We ran r2SCAN+D3(BJ)-ATM on a carbon-for-nitrogen substitution (next to 3 Ga and 3 In) in ScInGaN$_3$ (space group P$\bar{3}$m1) (site fraction 1/24) and found that its calculated maximum bandgap in the neighbourhood of the Fermi energy is 1.495 eV and its calculated occupied-unoccupied gap is 0.000 eV.
When a cesium-for-rubidium substitution in Rb$_2$MnBr$_4$ (space group I4/mmm) (site fraction 1/8) is calculated with M05, the calculated maximum bandgap in the neighbourhood of the Fermi energy is 5.635 eV, the calculated occupied-unoccupied gap is 5.635 eV, the total spin moment m$_s$ of the cell is 0.000 μ_B and the largest local magnetic moment (spin contribution) is 4.556 μ_B.
When an antimony-for-tellurium substitution in ordered PbSe$_{0.5}$Te$_{0.5}$ (space group Pmmn) (site fraction 1/8) is calculated with r2SCAN, the calculated maximum bandgap in the neighbourhood of the Fermi energy is 0.265 eV and the calculated occupied-unoccupied gap is 0.000 eV. Experiment gives undoped PbSe0.5Te0.5 (alloy, Fm-3m) a band gap of 0.3 eV (300 K, optical gap).
We ran PBEsol on H substituting for O (site 2 of 2) in BaSn2O3 (space group C2/c) (1 in 18) and found that its calculated maximum bandgap in the neighbourhood of the Fermi energy is 0.871 eV and its calculated occupied-unoccupied gap is 0.000 eV.
When a tantalum-for-titanium substitution in MgTiIrGa (space group F$\bar{4}$3m) (site fraction 1/16) is calculated with r2SCAN, the calculated maximum bandgap in the neighbourhood of the Fermi energy is 1.237 eV and the calculated occupied-unoccupied gap is 0.000 eV.
We ran HSE06 on Cl substituting for O (site 2 of 2) in Ta2VO6 (space group P42/mnm) (1 in 24) (remark: not the ground state; doubtful: the moment doesn't fit the electron count, so bands are partly filled on this k-mesh) and found that its calculated maximum bandgap in the neighbourhood of the Fermi energy is 0.591 eV, its calculated occupied-unoccupied gap is 0.000 eV, its total spin moment m$_s$ of the cell is 12 μ_B and its largest local magnetic moment (spin contribution) is 2.549 μ_B.
When S substituting for O (site 1 of 4) in Cu3V2O8 (space group P21/c) (1 in 16) is calculated with HSEsol (remark: not the ground state), the calculated maximum bandgap in the neighbourhood of the Fermi energy is 2.076 eV, the calculated occupied-unoccupied gap is 2.076 eV, the total spin moment m$_s$ of the cell is 6 μ_B and the largest local magnetic moment (spin contribution) is 0.765 μ_B. Measurements on undoped Cu3V2O8 (P-1) find a band gap of 2.18 eV (powder, diffuse reflectance).
When ordered AlAs$_{0.625}$Sb$_{0.375}$ (space group P1) is calculated with WC, the calculated maximum bandgap in the neighbourhood of the Fermi energy is 0.930 eV and the calculated occupied-unoccupied gap is 0.930 eV.
When sodium permanganate (space group P2$_1$/c) is calculated with HISS, the calculated maximum bandgap in the neighbourhood of the Fermi energy is 3.674 eV and the calculated occupied-unoccupied gap is 3.674 eV.
We ran r2SCANh on tellurium trioxide (space group R$\bar{3}$c) and found that its calculated maximum bandgap in the neighbourhood of the Fermi energy is 2.901 eV and its calculated occupied-unoccupied gap is 2.901 eV. Experimentally, TeO3 (R-3c) has an optical gap of 3.1 eV (at an unstated temperature, by diffuse reflectance).
When a titanium-for-aluminum substitution in chalcopyrite silver aluminum selenide (space group I$\bar{4}$2d) (site fraction 1/10) is calculated with DD-r2SCANH (remark: doubtful), the calculated maximum bandgap in the neighbourhood of the Fermi energy is 2.371 eV. As measured, undoped AgAlSe2 (I-42d) has a band gap of 2.55 eV.
When a zirconium-for-titanium substitution (5-fold site) in HfTi$_2$GeO$_8$ (space group Cm) (site fraction 1/6) is calculated with HSE06, the calculated maximum bandgap in the neighbourhood of the Fermi energy is 4.405 eV and the calculated occupied-unoccupied gap is 4.405 eV.
We ran optB88-vdW on a germanium-for-sulfur substitution (site 4 of 6) in niobium trisulfide-I (site fraction 1/24) and found that its calculated maximum bandgap in the neighbourhood of the Fermi energy is 0.285 eV and its calculated occupied-unoccupied gap is 0.285 eV. Experiment gives undoped NbS3 (P-1) a band gap of 1.0 eV (photoconduction edge).
When a neutral vacancy on the copper sublattice in BeCu$_2$Cl$_4$ (space group I$\bar{4}$2m) (periodic cell with 35 atoms) is calculated with r2SCAN, the calculated maximum bandgap in the neighbourhood of the Fermi energy is 3.037 eV and the calculated occupied-unoccupied gap is 0.000 eV.
When a magnesium-for-indium substitution in barium indate (space group C2/m) (site fraction 1/8) is calculated with HISS, the calculated maximum bandgap in the neighbourhood of the Fermi energy is 2.797 eV, the calculated occupied-unoccupied gap is 2.797 eV, the total spin moment m$_s$ of the cell is 1 μ_B and the largest local magnetic moment (spin contribution) is 0.830 μ_B. Experimentally, Ba2In2O5 (Ima2) has an optical gap of 2.94 eV (at an unstated temperature, by diffuse reflectance spectroscopy, on a polycrystal).
When neutral interstitial oxygen in Cs$_3$IrF$_6$ (space group C2/m) (periodic cell with 30 atoms) is calculated with PBEsol, the calculated maximum bandgap in the neighbourhood of the Fermi energy is 1.442 eV and the calculated occupied-unoccupied gap is 0.026 eV.
When In$_3$AlP$_3$Sb (space group Cm) is calculated with DD-RSH-CAM, the calculated maximum bandgap in the neighbourhood of the Fermi energy is 1.043 eV and the calculated occupied-unoccupied gap is 1.043 eV.
We ran HISS on Ge substituting for As in Al6N5As (space group R3) (1 in 4) and found that its calculated maximum bandgap in the neighbourhood of the Fermi energy is 2.009 eV, its calculated occupied-unoccupied gap is 1.435 eV, its total spin moment m$_s$ of the cell is 1 μ_B and its largest local magnetic moment (spin contribution) is 0.239 μ_B.
When a neutral Al vacancy in Na2H4AlO4Cl (space group P4/nmm) (48-atom cell) is calculated with HSE06 (remark: doubtful), the calculated maximum bandgap in the neighbourhood of the Fermi energy is 2.858 eV.
We ran SCAN+rVV10 on Ga substituting for Sn in SnSi9 (space group I-4) (1 in 4) and found that its calculated maximum bandgap in the neighbourhood of the Fermi energy is 0.768 eV and its calculated occupied-unoccupied gap is 0.000 eV.
We ran HISS+SOC on Sc$_2$Ga$_2$AlN$_5$ (space group C2/m) and found that its calculated maximum bandgap in the neighbourhood of the Fermi energy is 3.450 eV and its calculated occupied-unoccupied gap is 3.450 eV.
When MgAg$_2$InF$_7$ weberite is calculated with DD-r2SCANH, the calculated maximum bandgap in the neighbourhood of the Fermi energy is 6.043 eV and the calculated occupied-unoccupied gap is 6.043 eV.
We ran HSE06 on a neutral boron-on-arsenic antisite (site 2 of 6) in GaBAs$_2$ (space group P3m1) (periodic cell with 48 atoms) and found that its calculated maximum bandgap in the neighbourhood of the Fermi energy is 0.863 eV and its calculated occupied-unoccupied gap is 0.000 eV.
When delafossite copper aluminum oxide (space group R$\bar{3}$m) is calculated with HISS, the calculated maximum bandgap in the neighbourhood of the Fermi energy is 4.425 eV and the calculated occupied-unoccupied gap is 4.425 eV.